Calculated properties

We ran GGA-PBEsol on CeRu2P2 (I4/mmm, no. 139) and found that its calculated VBM–CBM gap is 0.0 eV.
We ran r²SCAN on an ordered Ti2Ge0.5Si0.5(1 0 1) slab (P4/mcc, no. 124) (d_slab = 5.8 Å) and found that its calculated VBM–CBM gap is 0.0 eV.
When AgCu2GaTe4 (Amm2, no. 38) is calculated with r2SCAN+SOC, the calculated VBM–CBM gap is 0.0 eV.
When GeSi2 (Pmna) is calculated with r²SCAN, the calculated VBM–CBM gap is 0.5 eV.
When Sn4CdHg3S8 (P-3m1, no. 164) is calculated with vdW-DF-C09, the calculated VBM–CBM gap is 0.0 eV.
We ran HSE06 on the (11-20) surface of TaMo3C2N2 (P-6m2) (4.3 Å film) and found that its calculated VBM–CBM gap is 0.0 eV.
When a HfTiCu(1 0 1) slab (P4/mmm, no. 123) (d_slab = 11.7 Å) is calculated with HISS, the calculated VBM–CBM gap is 0.0 eV.
When Cs3RbOBr2 (Immm, no. 71) is calculated with GGA-PBEsol, the calculated VBM–CBM gap is 0.6 eV.
When the (1 1 0) surface plane of strontium pyroniobate (Sr2Nb2O7) (C2/m, no. 12) (d_slab = 5.6 Å) is calculated with HSE03, the calculated VBM–CBM gap is 5.2 eV. In experiments on bulk Sr2Nb2O7 (phase not stated), the band gap is 3.9 eV (indirect, with tail to 3.4 eV, photoelectrolysis quantum efficiency).
When the (11-20) surface of Zr6Ti12O (R-3m) (9.0 Å film) is calculated with HSE06, the calculated VBM–CBM gap is 0.0 eV.
When a two-dimensional structure of lead iodide (PbI2) (P3m1, no. 156) (4-layer) is calculated with HSE12, the calculated VBM–CBM gap is 3.3 eV. In experiments on PbI2 (R-3m), the band gap is 2.98 eV (film, 1 layer, scanning tunnelling spectroscopy).
When Cs4KCuO2S (P4/mmm, no. 123) is calculated with DSH, the calculated VBM–CBM gap is 4.0 eV.